Relaxed structures from a DFT study of Re on Ta's site in Ta3N5 (Cmcm)

They can include metastable forms and reference structures, such as a clean host or a free molecule. Learned potentials proposed many of the starting structures, and made any amorphous part.

A periodic cell (N50ReTa29, charge -2), relaxed in r2SCAN with forces of up to 0.11 eV/Å left:
80
Lattice="0 -10.2616 0 0 0 10.2984 -9.6807 -5.1308 0" pbc="T T T"
Ta -7.735 -11.622 0.599
Ta -3.864 -11.628 0.612
Ta -5.802 -6.506 0.618
Ta -1.932 -6.495 0.608
N -9.678 -12.199 0.74
Ta -9.675 -6.469 0.663
N -5.801 -12.233 0.762
N -7.744 -7.092 0.767
N -3.876 -7.104 0.756
N -1.94 -1.961 0.773
N -9.646 -14.875 1.205
N -7.729 -9.775 1.23
N -3.878 -9.778 1.225
N -5.811 -4.649 1.227
N -1.95 -4.644 1.228
N -7.729 -12.673 2.572
Ta -7.78 -8.241 2.583
Ta -3.887 -8.245 2.585
Ta -0.01 -8.183 2.569
N -5.806 -7.554 2.579
N -1.951 -7.544 2.557
Ta -5.812 -3.11 2.585
Ta -1.921 -3.109 2.594
N -0.002 -2.499 2.564
N -3.875 -2.42 2.586
N -0.053 -9.802 3.737
N -7.714 -9.775 3.927
N -3.867 -9.787 3.92
N -5.81 -4.656 3.921
N -1.979 -4.652 3.927
N -5.812 -12.254 4.408
N -7.753 -7.071 4.404
N -3.868 -7.119 4.401
N -0.001 -7.005 4.37
N -1.925 -1.954 4.411
Ta -7.743 -11.626 4.529
Ta -3.864 -11.639 4.524
Ta -5.808 -6.502 4.532
Ta -1.934 -6.494 4.538
Ta -9.669 -6.419 4.702
Re -0.004 -8.96 5.469
Ta -7.738 -8.898 5.774
Ta -3.836 -8.903 5.789
Ta -5.842 -3.768 5.791
Ta -1.939 -3.759 5.779
N -7.809 -13.488 5.902
N -9.675 -8.36 5.9
N -1.874 -8.368 5.914
N -5.795 -8.303 5.913
N -3.88 -3.175 5.901
N -7.703 -10.755 6.376
N -3.878 -10.756 6.374
N -5.804 -5.622 6.378
N -1.953 -5.625 6.377
N -9.664 -5.585 6.501
N -5.816 -12.974 7.704
Ta -7.77 -12.296 7.694
Ta -3.871 -12.295 7.716
N -3.864 -7.856 7.713
N -7.729 -7.847 7.733
Ta -5.797 -7.163 7.721
Ta -1.882 -7.165 7.701
Ta -9.676 -7.104 7.691
N -1.943 -2.706 7.719
N -9.675 -12.9 7.774
N -7.738 -10.743 9.067
N -3.869 -10.746 9.069
N -5.798 -5.614 9.073
N -1.943 -5.614 9.066
N -0.022 -0.496 9.117
N -7.731 -13.427 9.544
N -5.806 -8.287 9.543
N -1.941 -8.297 9.549
N -3.873 -3.158 9.535
Ta -0.001 -8.896 9.636
N -0.002 -3.176 9.556
Ta -7.767 -8.886 9.671
Ta -3.874 -8.888 9.675
Ta -5.814 -3.763 9.687
Ta -1.924 -3.763 9.679

A periodic cell (N50ReTa29, charge -2, atomic moments summing to 1.8 μB), relaxed in r2SCAN with forces of up to 0.18 eV/Å left:
80
Lattice="0 -10.2616 0 0 0 10.2984 -9.6807 -5.1308 0" pbc="T T T"
Ta -7.743 -11.622 0.606
Ta -3.866 -11.63 0.614
Ta -5.803 -6.504 0.618
Ta -1.924 -6.494 0.606
N -9.679 -12.208 0.726
Ta -9.676 -6.472 0.661
N -5.804 -12.231 0.759
N -7.742 -7.096 0.769
N -3.874 -7.102 0.754
N -1.939 -1.963 0.772
N -9.669 -14.879 1.206
N -7.739 -9.776 1.234
N -3.876 -9.777 1.221
N -5.805 -4.647 1.222
N -1.942 -4.645 1.23
N -7.735 -12.66 2.569
Ta -7.783 -8.238 2.59
Ta -3.884 -8.234 2.577
Ta -0.012 -8.211 2.58
N -5.811 -7.555 2.581
N -1.949 -7.522 2.562
Ta -5.814 -3.102 2.581
Ta -1.922 -3.104 2.591
N -0.002 -2.477 2.574
N -3.87 -2.425 2.583
N -0.049 -9.773 3.759
N -7.73 -9.775 3.931
N -3.868 -9.785 3.911
N -5.81 -4.654 3.913
N -1.963 -4.65 3.926
N -5.803 -12.244 4.391
N -7.762 -7.064 4.412
N -3.876 -7.114 4.392
N 0 -7.038 4.397
N -1.92 -1.952 4.413
Ta -7.749 -11.637 4.529
Ta -3.862 -11.633 4.534
Ta -5.812 -6.502 4.535
Ta -1.929 -6.504 4.532
Ta -9.671 -6.38 4.67
Re -9.676 -14.113 5.621
Ta -7.751 -8.898 5.774
Ta -3.853 -8.895 5.763
Ta -5.825 -3.767 5.767
Ta -1.931 -3.764 5.767
N -7.767 -13.464 5.877
N -9.678 -8.367 5.911
N -5.802 -8.296 5.907
N -1.908 -8.341 5.888
N -3.874 -3.163 5.904
N -7.694 -10.754 6.375
N -3.871 -10.752 6.376
N -5.794 -5.621 6.377
N -1.974 -5.626 6.373
N -9.667 -5.6 6.532
N -5.813 -12.978 7.706
N -9.674 -12.931 7.734
Ta -7.759 -12.295 7.699
Ta -3.864 -12.294 7.71
N -7.731 -7.857 7.736
N -3.866 -7.849 7.707
Ta -5.794 -7.164 7.713
Ta -1.895 -7.168 7.696
Ta -9.674 -7.138 7.706
N -1.944 -2.714 7.725
N -7.742 -10.745 9.064
N -3.874 -10.747 9.07
N -5.804 -5.617 9.071
N -1.933 -5.614 9.06
N -0.002 -0.502 9.119
N -7.735 -13.426 9.536
N -5.805 -8.29 9.541
N -1.94 -8.297 9.533
N -3.872 -3.16 9.537
Ta -0.001 -8.904 9.64
N 0 -3.179 9.562
Ta -7.762 -8.89 9.677
Ta -3.875 -8.892 9.674
Ta -5.812 -3.764 9.678
Ta -1.927 -3.765 9.679

A periodic cell (N50ReTa29, charge -4), relaxed in r2SCAN with forces of up to 0.19 eV/Å left:
80
Lattice="0 -10.2616 0 0 0 10.2984 -9.6807 -5.1308 0" pbc="T T T"
Ta -7.733 -11.65 0.622
Ta -3.839 -11.638 0.625
Ta -9.668 -6.493 0.649
Ta -5.822 -6.502 0.626
Ta -1.933 -6.512 0.597
N -0.001 -7.094 0.747
N -5.786 -12.228 0.759
N -7.747 -7.101 0.758
N -3.887 -7.096 0.763
N -1.926 -1.974 0.755
N -7.752 -9.791 1.22
N -3.882 -9.784 1.225
N -5.792 -4.653 1.227
N -1.932 -4.66 1.216
N -9.674 -14.928 1.281
N -7.717 -12.724 2.567
Ta -7.775 -8.269 2.605
Ta -0.015 -8.264 2.605
Ta -3.903 -8.241 2.583
N -5.837 -7.563 2.562
N -1.957 -7.613 2.573
Ta -5.801 -3.107 2.582
Ta -1.917 -3.134 2.592
N -0.003 -2.462 2.558
N -3.845 -2.413 2.561
N -7.678 -9.772 3.946
N -3.944 -9.783 3.916
N -5.758 -4.65 3.914
N -2.012 -4.643 3.938
N -0.004 -9.617 4.014
N -9.672 -11.925 4.201
N -3.915 -7.094 4.346
N -5.761 -12.239 4.356
N -7.775 -7.042 4.373
N -1.908 -1.919 4.375
Ta -3.854 -11.623 4.527
Ta -5.81 -6.489 4.537
Ta -7.762 -11.707 4.636
Ta -1.911 -6.577 4.611
Ta -9.672 -6.335 4.652
Ta -7.769 -8.886 5.735
Ta -1.917 -3.756 5.72
Ta -3.923 -8.893 5.775
N -2.053 -8.369 5.839
Re -0.006 -8.363 5.757
Ta -5.767 -3.757 5.766
N -7.635 -13.5 5.864
N -5.86 -8.251 5.91
N -3.821 -3.124 5.918
N -0.001 -3.111 5.908
N -7.725 -10.726 6.406
N -3.916 -10.742 6.382
N -5.739 -5.612 6.378
N -1.958 -5.598 6.396
N -9.675 -5.499 6.414
Ta -1.863 -7.224 7.616
Ta -7.795 -12.344 7.655
Ta -3.853 -12.28 7.731
N -3.891 -7.857 7.741
N -7.754 -7.796 7.745
Ta -5.808 -7.152 7.733
Ta -9.675 -7.031 7.694
N -1.918 -2.658 7.748
N -9.666 -13.18 7.814
N -5.787 -12.983 7.752
N -7.765 -10.773 9.059
N -3.859 -10.742 9.071
N -9.679 -5.612 9.121
N -5.81 -5.613 9.074
N -1.905 -5.645 9.052
N -9.678 -8.312 9.545
N -5.824 -8.302 9.544
N -3.85 -3.169 9.549
N -7.72 -13.428 9.588
N -1.956 -8.297 9.567
Ta -1.908 -3.789 9.648
Ta -7.775 -8.916 9.659
Ta -3.879 -8.883 9.672
Ta -0.003 -8.855 9.689
Ta -5.806 -3.748 9.666

A periodic cell (N50ReTa29, charge -3, atomic moments summing to 0.9 μB), relaxed in r2SCAN with forces of up to 0.21 eV/Å left:
80
Lattice="0 -10.2616 0 0 0 10.2984 -9.6807 -5.1308 0" pbc="T T T"
Ta -7.739 -11.612 0.611
Ta -3.861 -11.621 0.617
Ta -5.8 -6.496 0.622
Ta -1.925 -6.484 0.618
N -9.677 -12.193 0.725
Ta -9.672 -6.463 0.665
N -5.799 -12.221 0.763
N -7.741 -7.083 0.773
N -3.876 -7.093 0.757
N -1.937 -1.951 0.778
N -9.661 -14.867 1.195
N -7.729 -9.767 1.239
N -3.883 -9.768 1.228
N -5.805 -4.638 1.23
N -1.943 -4.635 1.236
N -7.728 -12.65 2.568
Ta -7.779 -8.232 2.594
Ta -3.88 -8.228 2.592
Ta -0.011 -8.198 2.576
N -5.807 -7.54 2.582
N -1.952 -7.514 2.557
Ta -5.816 -3.094 2.589
Ta -1.92 -3.096 2.599
N 0 -2.487 2.568
N -3.869 -2.411 2.583
N -0.048 -9.778 3.723
N -7.713 -9.772 3.935
N -3.864 -9.775 3.916
N -5.811 -4.642 3.92
N -1.987 -4.646 3.932
N -5.801 -12.239 4.399
N -7.756 -7.05 4.41
N -3.873 -7.109 4.402
N 0.001 -7.003 4.373
N -1.921 -1.938 4.412
Ta -7.748 -11.637 4.546
Ta -3.859 -11.621 4.535
Ta -5.81 -6.489 4.538
Ta -1.927 -6.501 4.554
Ta -9.666 -6.372 4.698
Re -9.677 -14.099 5.525
Ta -7.749 -8.892 5.769
Ta -3.842 -8.881 5.787
Ta -5.834 -3.754 5.788
Ta -1.936 -3.755 5.767
N -7.786 -13.463 5.898
N -9.676 -8.351 5.901
N -5.804 -8.288 5.913
N -1.892 -8.342 5.917
N -3.872 -3.16 5.906
N -7.694 -10.742 6.388
N -3.871 -10.743 6.381
N -5.797 -5.61 6.384
N -1.957 -5.611 6.387
N -9.664 -5.576 6.528
N -5.809 -12.966 7.715
Ta -7.764 -12.291 7.696
Ta -3.859 -12.285 7.717
N -7.73 -7.856 7.748
N -3.874 -7.846 7.714
Ta -5.803 -7.155 7.717
Ta -1.892 -7.163 7.699
Ta -9.676 -7.105 7.692
N -1.943 -2.705 7.731
N -9.675 -12.895 7.766
N -7.737 -10.735 9.071
N -3.866 -10.736 9.073
N -5.801 -5.605 9.076
N -1.947 -5.605 9.07
N -0.006 -0.492 9.119
N -7.73 -13.42 9.547
N -5.807 -8.278 9.55
N -1.946 -8.291 9.545
N -3.87 -3.148 9.544
Ta -0.003 -8.89 9.628
N -0.001 -3.17 9.571
Ta -7.766 -8.879 9.672
Ta -3.878 -8.88 9.685
Ta -5.815 -3.754 9.688
Ta -1.923 -3.756 9.679

A periodic cell (N50ReTa29, charge -1, atomic moments summing to 0.9 μB), relaxed in r2SCAN with forces of up to 0.10 eV/Å left:
80
Lattice="0 -10.2616 0 0 0 10.2984 -9.6807 -5.1308 0" pbc="T T T"
Ta -7.733 -11.621 0.6
Ta -3.867 -11.625 0.614
Ta -5.802 -6.501 0.616
Ta -1.934 -6.493 0.604
N -9.679 -12.202 0.736
Ta -9.676 -6.47 0.66
N -5.803 -12.232 0.762
N -7.743 -7.093 0.768
N -3.875 -7.102 0.757
N -1.939 -1.96 0.772
N -9.656 -14.877 1.217
N -7.735 -9.774 1.228
N -3.876 -9.775 1.223
N -5.807 -4.646 1.224
N -1.948 -4.643 1.225
N -7.736 -12.675 2.574
Ta -7.78 -8.237 2.581
Ta -3.887 -8.242 2.58
Ta -0.009 -8.182 2.551
N -5.806 -7.555 2.583
N -1.946 -7.541 2.566
Ta -5.812 -3.11 2.58
Ta -1.924 -3.104 2.586
N -0.003 -2.483 2.571
N -3.877 -2.421 2.589
N -0.053 -9.781 3.781
N -7.73 -9.773 3.926
N -3.865 -9.787 3.919
N -5.808 -4.658 3.92
N -1.958 -4.647 3.921
N -5.817 -12.252 4.406
N -7.757 -7.076 4.41
N -3.864 -7.119 4.404
N -0.001 -7.047 4.387
N -1.925 -1.96 4.415
Ta -7.748 -11.621 4.517
Ta -3.87 -11.638 4.528
Ta -5.805 -6.505 4.531
Ta -1.93 -6.487 4.52
Ta -9.673 -6.424 4.672
Re -0.003 -8.974 5.556
Ta -7.744 -8.898 5.777
Ta -3.845 -8.902 5.777
Ta -5.832 -3.769 5.776
Ta -1.935 -3.764 5.778
N -7.815 -13.491 5.896
N -9.677 -8.357 5.905
N -1.863 -8.371 5.903
N -5.793 -8.309 5.91
N -3.882 -3.176 5.905
N -7.712 -10.761 6.368
N -3.88 -10.754 6.374
N -5.805 -5.623 6.374
N -1.958 -5.633 6.366
N -9.66 -5.602 6.498
N -5.821 -12.978 7.697
Ta -7.77 -12.284 7.708
Ta -3.875 -12.292 7.716
N -7.732 -7.837 7.723
N -3.853 -7.85 7.704
Ta -5.788 -7.162 7.718
Ta -1.881 -7.153 7.713
Ta -9.673 -7.13 7.713
N -1.943 -2.704 7.716
N -9.674 -12.906 7.772
N -7.737 -10.739 9.066
N -3.875 -10.747 9.069
N -5.797 -5.617 9.069
N -1.937 -5.609 9.064
N -0.013 -0.496 9.115
N -7.734 -13.423 9.543
N -5.803 -8.286 9.536
N -1.938 -8.293 9.544
N -3.875 -3.156 9.533
Ta 0 -8.899 9.644
N 0 -3.171 9.554
Ta -7.76 -8.882 9.678
Ta -3.871 -8.89 9.672
Ta -5.814 -3.765 9.679
Ta -1.929 -3.756 9.683

A periodic cell (N50ReTa29, charge -1, atomic moments summing to 2.7 μB), relaxed in r2SCAN with forces of up to 0.24 eV/Å left:
80
Lattice="0 -10.2616 0 0 0 10.2984 -9.6807 -5.1308 0" pbc="T T T"
Ta -7.74 -11.626 0.614
Ta -3.866 -11.632 0.613
Ta -9.676 -6.491 0.628
Ta -5.805 -6.504 0.617
Ta -1.929 -6.496 0.616
N -9.68 -12.225 0.745
N -5.805 -12.229 0.76
N -7.746 -7.099 0.763
N -3.874 -7.1 0.757
N -1.935 -1.968 0.765
N -7.747 -9.778 1.228
N -3.871 -9.78 1.221
N -0.002 -9.77 1.23
N -5.81 -4.649 1.222
N -1.934 -4.647 1.226
N -7.744 -12.674 2.569
Ta -7.765 -8.246 2.577
Ta -3.882 -8.242 2.574
Ta -0.011 -8.238 2.571
N -5.812 -7.568 2.574
N -1.94 -7.543 2.566
Ta -5.82 -3.109 2.578
Ta -1.938 -3.112 2.58
N -3.871 -2.438 2.576
N -0.001 -2.437 2.581
N -7.747 -9.779 3.928
N -3.872 -9.786 3.913
N -0.012 -9.765 3.893
N -5.811 -4.653 3.916
N -1.936 -4.651 3.926
N -5.806 -12.238 4.385
N -7.749 -7.086 4.391
N -3.875 -7.108 4.384
N -0.001 -7.081 4.396
N -1.93 -1.962 4.392
Ta -7.747 -11.641 4.534
Ta -3.865 -11.635 4.529
Ta -5.807 -6.501 4.532
Ta -1.93 -6.508 4.538
Ta -9.672 -6.462 4.567
Re -0.001 -8.897 5.741
Ta -7.745 -8.898 5.77
Ta -3.864 -8.897 5.762
Ta -5.819 -3.768 5.768
Ta -1.936 -3.762 5.767
N -7.739 -13.439 5.898
N -9.677 -8.308 5.907
N -5.809 -8.292 5.907
N -1.941 -8.308 5.907
N -3.867 -3.165 5.904
N -3.868 -10.752 6.371
N -7.715 -10.75 6.376
N -9.672 -5.609 6.415
N -5.796 -5.621 6.373
N -1.96 -5.617 6.375
N -5.805 -12.965 7.714
N -9.677 -12.948 7.731
Ta -7.74 -12.29 7.711
Ta -3.858 -12.287 7.712
N -7.736 -7.856 7.733
N -3.874 -7.841 7.718
Ta -5.8 -7.158 7.717
Ta -1.917 -7.161 7.711
Ta -9.672 -7.128 7.707
N -1.936 -2.709 7.725
N -7.744 -10.745 9.069
N -3.869 -10.747 9.07
N -9.678 -5.614 9.088
N -5.809 -5.616 9.072
N -1.933 -5.614 9.067
N -7.739 -13.424 9.539
N -5.807 -8.293 9.542
N -1.938 -8.293 9.538
N -3.871 -3.163 9.536
N 0 -3.157 9.543
Ta -7.754 -8.89 9.669
Ta -3.875 -8.893 9.675
Ta -0.002 -8.892 9.661
Ta -5.811 -3.763 9.679
Ta -1.933 -3.764 9.673

A periodic cell (N50ReTa29, charge +1, atomic moments summing to 0.9 μB), relaxed in r2SCAN with forces of up to 0.14 eV/Å left:
80
Lattice="0 -10.2616 0 0 0 10.2984 -9.6807 -5.1308 0" pbc="T T T"
Ta -7.734 -11.645 0.621
Ta -3.87 -11.636 0.607
Ta -9.676 -6.507 0.618
Ta -5.801 -6.504 0.611
Ta -1.936 -6.508 0.62
N -5.807 -12.24 0.757
N -7.746 -7.114 0.76
N -3.87 -7.108 0.755
N 0.001 -7.117 0.761
N -1.933 -1.982 0.761
N -7.726 -9.787 1.225
N -3.851 -9.786 1.216
N 0 -9.792 1.235
N -5.824 -4.655 1.218
N -1.949 -4.653 1.227
N -7.748 -12.686 2.568
Ta -7.714 -8.254 2.572
Ta -3.87 -8.255 2.575
Ta -0.011 -8.236 2.586
N -5.8 -7.583 2.57
N -1.934 -7.555 2.567
Ta -5.831 -3.123 2.579
Ta -1.982 -3.122 2.576
N -3.883 -2.45 2.575
N 0 -2.394 2.599
N -7.757 -9.771 3.926
N -3.881 -9.788 3.918
N -5.811 -4.66 3.919
N -1.924 -4.641 3.926
N -0.004 -9.759 3.975
N -5.824 -12.247 4.395
N -7.733 -7.09 4.382
N -3.856 -7.114 4.391
N 0.001 -7.105 4.381
Ta -9.674 -6.538 4.406
N -1.948 -1.961 4.388
Ta -7.764 -11.63 4.526
Ta -3.887 -11.636 4.531
Ta -5.782 -6.505 4.539
Ta -1.91 -6.496 4.525
Re -0.004 -9.002 5.843
Ta -7.744 -8.88 5.766
Ta -3.85 -8.901 5.761
Ta -5.836 -3.77 5.762
Ta -1.939 -3.742 5.769
N -7.789 -13.458 5.888
N -5.804 -8.309 5.91
N -1.886 -8.328 5.885
N -9.676 -8.182 5.899
N -3.873 -3.176 5.908
N -3.865 -10.752 6.37
N -7.77 -10.744 6.367
N -5.801 -5.623 6.37
N -1.904 -5.611 6.364
N -9.677 -5.511 6.467
N -9.676 -12.997 7.676
N -5.823 -12.959 7.701
Ta -7.738 -12.272 7.715
Ta -3.871 -12.289 7.714
N -7.737 -7.833 7.727
N -3.848 -7.826 7.7
Ta -5.784 -7.16 7.721
Ta -1.917 -7.139 7.711
N -1.936 -2.704 7.725
Ta -9.666 -7.2 7.803
N -7.746 -10.75 9.071
N -3.866 -10.753 9.069
N -9.675 -5.624 9.071
N -5.814 -5.624 9.069
N -1.93 -5.62 9.068
N -7.753 -13.42 9.53
N -9.679 -8.314 9.533
N -5.792 -8.307 9.527
N -1.921 -8.289 9.529
N -3.883 -3.175 9.527
Ta -7.721 -8.906 9.684
Ta -3.857 -8.9 9.677
Ta -0.001 -8.887 9.704
Ta -5.822 -3.77 9.678
Ta -1.962 -3.777 9.685

A periodic cell (N100ReTa59, charge +2), relaxed in r2SCAN with forces of up to 0.11 eV/Å left:
160
Lattice="5.8084 -5.1308 10.2984 5.8084 -5.1308 -10.2984 13.553 5.1308 0" pbc="T T T"
Ta 15.493 -1.368 -9.68
N 13.556 -1.965 -9.53
N 5.813 -4.631 -9.051
Ta 9.674 -3.111 -7.718
Ta 13.534 -3.115 -7.717
N 11.606 -2.424 -7.716
N 15.482 -2.439 -7.719
N 9.678 -4.648 -6.374
N 13.55 -4.645 -6.37
N 15.484 0.483 -6.372
N 5.811 -4.603 -6.303
N 9.654 -1.986 -5.885
N 13.537 -1.967 -5.902
N 17.412 -1.941 -5.909
N 21.311 -1.944 -5.908
Ta 19.36 -1.449 -5.887
Ta 9.697 -6.496 -5.764
Ta 11.594 -1.366 -5.765
Ta 15.466 -1.368 -5.765
Ta 7.72 -1.344 -5.783
Re 5.809 -3.875 -4.564
Ta 9.673 -3.767 -4.525
Ta 13.546 -3.76 -4.525
Ta 17.421 -3.742 -4.519
Ta 15.5 1.361 -4.524
N 3.972 -3.23 -4.403
N 7.645 -3.228 -4.398
N 11.602 -3.176 -4.385
N 15.492 -3.161 -4.384
N 19.362 -3.024 -4.404
N 13.567 1.954 -4.385
N 9.685 -5.616 -3.92
N 13.557 -5.61 -3.921
N 7.732 -0.49 -3.94
N 11.605 -0.483 -3.924
N 15.489 -0.485 -3.92
N 19.36 -0.343 -3.819
N 11.621 -7.832 -2.569
Ta 9.687 -7.149 -2.567
Ta 13.563 -7.143 -2.574
N 5.808 -2.702 -2.578
N 9.647 -2.696 -2.602
N 13.543 -2.689 -2.579
N 17.423 -2.697 -2.563
N 21.298 -2.698 -2.563
Ta 3.903 -1.99 -2.562
Ta 7.719 -1.988 -2.56
Ta 11.603 -2.013 -2.579
Ta 15.482 -2.017 -2.567
N 11.628 2.442 -2.575
N 15.523 2.43 -2.601
Ta 13.571 3.109 -2.584
Ta 19.361 -2.054 -2.471
N 9.666 -5.605 -1.227
N 13.558 -5.601 -1.228
N 17.419 -5.607 -1.219
N 21.313 -5.61 -1.22
N 3.886 -0.476 -1.224
N 7.736 -0.475 -1.223
N 11.618 -0.473 -1.227
N 15.495 -0.477 -1.221
N 19.359 -0.485 -1.226
N 9.688 -8.288 -0.754
N 13.56 -8.281 -0.758
N 15.48 -3.155 -0.755
N 19.361 -3.172 -0.753
N 3.877 -3.149 -0.751
N 7.736 -3.147 -0.753
N 11.602 -3.149 -0.77
N 9.689 1.977 -0.76
N 13.568 1.986 -0.767
Ta 11.63 -8.878 -0.628
Ta 17.401 -3.766 -0.6
Ta 21.322 -3.768 -0.603
Ta 5.808 -3.748 -0.608
Ta 9.668 -3.749 -0.621
Ta 13.54 -3.749 -0.621
Ta 7.749 1.38 -0.613
Ta 11.626 1.377 -0.624
Ta 15.5 1.373 -0.619
Ta 9.66 -6.479 0.612
Ta 13.575 -6.477 0.609
Ta 17.429 -6.495 0.624
Ta 3.875 -1.361 0.623
Ta 7.743 -1.362 0.628
Ta 11.614 -1.358 0.615
Ta 15.488 -1.364 0.623
Ta 13.559 3.785 0.595
N 11.618 -7.075 0.75
Ta 19.357 -1.368 0.651
N 15.495 -7.097 0.759
N 5.808 -1.975 0.77
N 9.679 -1.961 0.762
N 13.55 -1.96 0.758
N 17.424 -1.969 0.767
N 21.293 -1.969 0.761
N 11.631 3.169 0.773
N 15.487 3.171 0.776
N 5.812 -4.649 1.227
N 9.67 -4.634 1.223
N 13.55 -4.633 1.225
N 17.418 -4.643 1.236
N 21.309 -4.648 1.232
N 3.872 0.489 1.226
N 7.735 0.489 1.227
N 11.616 0.494 1.226
N 15.5 0.492 1.228
Ta 11.617 -8.172 2.505
N 9.675 -7.548 2.562
N 13.559 -7.545 2.561
Ta 5.824 -3.116 2.584
Ta 9.686 -3.097 2.575
Ta 13.549 -3.096 2.574
Ta 17.417 -3.105 2.587
Ta 21.3 -3.111 2.584
N 3.881 -2.438 2.578
N 7.75 -2.421 2.579
N 11.619 -2.407 2.579
N 15.489 -2.412 2.583
N 19.366 -2.42 2.581
Ta 11.578 2.011 2.569
Ta 15.528 2.011 2.57
N 13.556 2.734 2.615
N 5.829 -4.651 3.929
N 9.691 -4.638 3.919
N 13.55 -4.635 3.919
N 17.407 -4.644 3.929
N 11.623 0.501 3.936
N 15.485 0.5 3.936
N 11.617 -7.095 4.355
N 5.816 -1.976 4.395
N 9.686 -1.969 4.4
N 13.556 -1.968 4.398
N 17.433 -1.963 4.4
N 21.321 -1.986 4.412
Ta 9.704 -6.477 4.514
Ta 7.75 -1.364 4.537
Ta 11.623 -1.358 4.538
Ta 15.491 -1.359 4.539
Ta 19.376 -1.371 4.538
Ta 5.818 -3.763 5.772
Ta 9.689 -3.751 5.774
Ta 17.427 -3.759 5.772
Ta 13.557 -3.748 5.774
Ta 15.496 1.387 5.779
N 3.872 -3.164 5.917
N 7.75 -3.16 5.917
N 11.622 -3.144 5.914
N 15.493 -3.146 5.913
N 9.698 -5.624 6.359
N 11.652 -0.459 6.384
N 15.463 -0.461 6.384
N 19.371 -0.486 6.38
N 9.688 -2.699 7.723
N 13.559 -2.699 7.726
Ta 11.627 -2.008 7.728
Ta 15.498 -2.011 7.726
N 19.377 -0.472 9.078
N 11.623 -3.15 9.54
Ta 9.689 -3.749 9.684
